DFT results

FePdNi3 in P-1
functional: DFT-PBEsol
average volume per atom: 11.5 Å³ per atom

Zn2PBr in I-42d
functional: DFT-PBEsol
average volume per atom: 22.9 Å³ per atom

Pd-Au-Ag compound Pd2Au2Ag3 in C2/m
functional: DFT-PBEsol
average volume per atom: 16.1 Å³ per atom

Cr-Al compound CrAl12 in Im-3
functional: DFT-r2SCAN
average volume per atom: 15.9 Å³ per atom

CsNa2Li3Bi2 in P3m1
functional: DFT-r2SCAN
average volume per atom: 32.8 Å³ per atom

ordered MgAl0.5In1.5Te4 in C2
functional: DFT-HSE06
average volume per atom: 35.2 Å³ per atom

Sr-Eu-Mg-Bi compound Sr3EuMg4Bi8 in Amm2
functional: DFT-r2SCAN
average volume per atom: 31.9 Å³ per atom

vanadium oxide (V2O5) in C2/m
functional: rVV10
remark: doubtful: it relaxed to a cell whose proportions differ from the given one's by over 8%
average volume per atom: 12.9 Å³ per atom
experiment: volume = 12.42 Å³/atom (diffraction)

ordered Zn0.75Hg0.25S0.75Se0.25 in Amm2
functional: PET-OMAD-S (machine-learned potential)
average volume per atom: 21.4 Å³ per atom

ordered Mg0.25Hg0.25Zn0.5S in R3m
functional: DFT-PBEsol
average volume per atom: 21.5 Å³ per atom

ordered Mg0.5Zn0.5O in I4_1/amd
functional: DFT-r2SCAN
average volume per atom: 9.5 Å³ per atom

calcium rhodium silicide (CaRh2Si2) in I4/mmm
functional: rVV10
average volume per atom: 17.1 Å³ per atom

Cs2SnBrI3 in Immm
functional: r²SCAN+D3(BJ)
average volume per atom: 48.9 Å³ per atom

HgZn3Te4 in Pmm2
functional: DFT-HSE06
average volume per atom: 30.4 Å³ per atom

PrAuAl in Pnma
functional: DFT-PBEsol
average volume per atom: 21.4 Å³ per atom

chalcopyrite MgSiP2
functional: PET-OMat-S+D3(BJ) (machine-learned potential)
average volume per atom: 20.4 Å³ per atom
experiment: volume = 20.65 Å³/atom (diffraction)